Within r2SCAN meta-GGA, RuIn3 (space group P4_2/mnm) (-2.4% (110) biaxial strain) (remark: without LO-TO splitting) is found to have a top zone-centre optical mode of 272 1/cm.

Within r2SCAN meta-GGA, Ca8N2Sb2TeSe (space group Amm2) (remark: without LO-TO splitting) is found to have a top zone-centre optical mode of 472 1/cm.

HfZrPt2Ga4 (space group Amm2) (external pressure of 12 GPa) was studied in MACE-MPA-0 (machine-learned potential) (remark: without LO-TO splitting), where its top zone-centre optical mode equals 266 1/cm.

Ti2N (space group P-3m1) (under +3.6% shear between [11-20] and [1-100]) was studied in GFN1-xTB (tight binding) (remark: without LO-TO splitting), where its top zone-centre optical mode equals 365 1/cm.

CuZr2 (space group C2/m) (external pressure of 5 GPa) was studied in PET-MAD-S 1.6 (machine-learned potential) (remark: without LO-TO splitting), where its top zone-centre optical mode equals 245 1/cm.

In experiments on GaTe (P63/mmc), the highest zone-centre phonon is 287 cm⁻¹ (by Raman spectroscopy, on a film). hexagonal GaTe (space group P63/mmc) (+1.8% shear strain between [11-20] and [1-100]) was studied in r2SCAN+D3(BJ) (remark: without LO-TO splitting), where its top zone-centre optical mode equals 288 1/cm.

Within DFT (PBEsol), SrSb3 (space group C2/m) (remark: without LO-TO splitting) is found to have a top zone-centre optical mode of 166 1/cm.

In the lab, ZnO (P63mc) shows a highest zone-centre phonon of 552 cm⁻¹ (the silent B1 mode, at 10 K, by inelastic neutron scattering, on a single crystal). Within PET-OMAD-S (machine-learned potential), ZnO (space group F-43m) (+1.2% [001] uniaxial strain) (remark: without LO-TO splitting) is found to have a top zone-centre optical mode of 385 1/cm.

ZrWCoSi2 (space group I-4m2) ((110) biaxial strain, ε_∥ = +3%, ε_⊥ = 0) was studied in r2SCAN meta-GGA (remark: without LO-TO splitting), where its top zone-centre optical mode equals 439 1/cm.

Within r2SCAN meta-GGA, Sc2ZnGeN4 (space group I-4) (+0.8% (110) biaxial strain) (remark: without LO-TO splitting) is found to have a top zone-centre optical mode of 693 1/cm.

Within r2SCAN meta-GGA, Hg2InAlBr4 (space group P1) (keeping the Hg2InAlCl4 lattice) (remark: without LO-TO splitting) is found to have a top zone-centre optical mode of 412 1/cm.

Within r2SCAN meta-GGA, Cu2GeS3 (space group Cmc21) (remark: without LO-TO splitting) is found to have a top zone-centre optical mode of 404 1/cm.